DFT results

Li9NS3 [Pm-3m, No. 221]; r²SCAN; unit-cell edge length a: 5.483 Å; vs expt.: a = 5.515 Å
AgHS [Aem2], Cl substituting for S, 1 in 8; rVV10; unit-cell edge length a: 4.204 Å; cell length b: 8.528 Å; c lattice constant: 6.183 Å; avg. dopant–NN distance: 2.333 Å; lattice volume change on a per-atom basis: -1.981 %
In7As3Sb4 [R3m, No. 160], Sn_Sb defect (site 4 of 4), 8.33% Sn substitution; r²SCAN; unit-cell edge length a: 4.488 Å; c lattice constant: 77.68 Å; average bond length at the dopant site (4 nearest neighbors): 2.767 Å; lattice volume change on a per-atom basis: -0.104 %
ScPdSi [Pnma]; r²SCAN; unit-cell edge length a: 6.575 Å; cell length b: 4.076 Å; c lattice constant: 7.403 Å; ρ: 6.008 g cm⁻³; average nearest-neighbor distance ⟨d_NN⟩: 2.589 Å; minimum distance between any two atoms: 2.451 Å; vs expt.: a = 6.558, b = 4.07, c = 7.416 Å (orthorhombic TiNiSi type, 300 K, powder X-ray diffraction, on the paper's own axes)
Ti6HfCN6 [R3m, No. 160], O_N defect (site 6 of 6), 16.7% O substitution; r²SCAN; unit-cell edge length a: 3.052 Å; c lattice constant: 51.91 Å; average bond length at the dopant site (6 nearest neighbors): 2.214 Å; lattice volume change on a per-atom basis: 0.700 %
SmNi3Ge3 [I4/mmm, No. 139]; GGA-PBEsol; unit-cell edge length a: 4.110 Å; c lattice constant: 24.91 Å; vs expt.: a = 4.066, c = 25.137 Å
AgIn3P2Te2 [P-4m2, No. 115], Ge_P defect, 12.5% Ge substitution; r²SCAN; unit-cell edge length a: 4.321 Å; c lattice constant: 12.76 Å; average bond length at the dopant site (4 nearest neighbors): 2.596 Å; lattice volume change on a per-atom basis: 0.490 %
Ir3Se2Te4 [C2/m]; r²SCAN; unit-cell edge length a: 19.57 Å; cell length b: 3.941 Å; c lattice constant: 5.282 Å; ρ: 10.16 g cm⁻³; average nearest-neighbor distance ⟨d_NN⟩: 2.577 Å; angle β between the conventional lattice vectors a and c: 92.40 °
α-CdP2, Br_P defect (site 2 of 2), 1-in-16 replacement; r²SCAN; unit-cell edge length a: 10.27 Å; cell length b: 5.328 Å; c lattice constant: 5.298 Å; average bond length at the dopant site (2 nearest neighbors): 2.658 Å; lattice volume change on a per-atom basis: 3.262 %
Ag2Bi2O2SSe [P4mm, No. 99], Cl_S defect, 1-in-4 replacement; r2SCAN+D3(BJ); unit-cell edge length a: 3.976 Å; c lattice constant: 9.294 Å; average bond length at the dopant site (4 nearest neighbors): 2.853 Å; lattice volume change on a per-atom basis: 1.429 %
SrAg2Te2 [I4/mmm]; r²SCAN; unit-cell edge length a: 4.278 Å; c lattice constant: 15.23 Å; ρ: 6.657 g cm⁻³; average nearest-neighbor distance ⟨d_NN⟩: 3.039 Å; minimum distance between any two atoms: 2.916 Å
BaMo6Te6 [P-6, No. 174], In_Mo defect (site 1 of 2), 1-in-12 replacement; r²SCAN; unit-cell edge length a: 9.621 Å; c lattice constant: 4.650 Å; average bond length at the dopant site (10 nearest neighbors): 2.915 Å; lattice volume change on a per-atom basis: 1.651 %